First-principles data

| crystal | symmetry | case | method | remark | result | measured |
|---|---|---|---|---|---|---|
| Pb2STe | P4/mmm | - | DFT (PBEsol) | - | K0 50 GPa | - |
| CuGaAs2Se6 | P-31c | - | rev-vdW-DF2 | - | atomic volume 23.6 Å³/atom | - |
| Cd3In | Pm-3m | +0.8% biaxial strain in the (001) plane | DFT (PBEsol) | without LO-TO splitting | highest optical phonon frequency at Γ 122 1/cm | - |
| RbCaF3 | Pm-3m | - | DFT (r2SCAN) | - | atomic volume 17.7 Å³/atom | volume = 17.56 Å³/atom (diffraction) |
| Na2LiFeH6 | Fm-3m | - | PET-OMat-S (machine-learned potential) | - | lowest q = 0 optical phonon frequency ν_opt (minus sign if imaginary) 155.8 1/cm | - |
| La3TaSe7 | Cmcm | - | DFT (r2SCAN) | - | mh* (harmonic average over directions) 0.344 m₀ | - |
| Rh5Ge | C2/m | at 9 GPa | SevenNet-l3i5 (machine-learned potential) | - | atomic volume 13.9 Å³/atom | - |
| TaPt6Pb | P4/mmm | - | TM | - | heat of formation -0.40 eV/atom | - |
| SrTiV2O8 | P-3m1 | - | HSE06+BSE | - | EB of the lowest-lying direct exciton 0.716 eV; BSE refractive index at 589 nm 2.319 | - |
| Lu3O4Br | P4/mmm | - | DFT (r2SCAN) | - | mass per unit volume 8.490 g/cm3; average nearest-neighbour interatomic distance 2.318 Å; cell length a 3.841 Å; cell parameter along the c axis 8.868 Å; avg. NN distance at the Br site (20 neighbors) 3.616 Å | - |
| Mg2TiAl | P4/mmm | - | DFT (PBEsol) | - | atomic volume 18.1 Å³/atom | - |
| UFeS3 | Cmcm | +2.4% uniaxial strain along [001] | WC | - | D(E) averaged from about 0.2 eV below to about 0.2 eV above EF 1.350 states/eV per atom; spin polarisation of the electronic states near the Fermi level 91.53 %; largest atomic spin magnetic moment 1.747 μ_B | - |